Computed values

PET-OMat-S+D3(BJ) (machine-learned potential) gives AlB5N3As3 (C2) a B$_{0}$ of 50 GPa.
MACE-MPA-0 (machine-learned potential) gives FeCoNi$_{2}$ (Pmm2, No. 25) a min. optical phonon freq. at Γ (imag. as negative) of 108.0 cm⁻¹.
DFT (PBE) predicts that RbKVSb (Pbcm, No. 57) has a volume per atom of 38.5 Å³ per atom.
DFT (PBE) gives ω-tantalum a volume per atom of 18.7 Å³ per atom. Experiment gives Ta (P-421m) a volume of 18.44 Å³/atom (295 K, diffraction).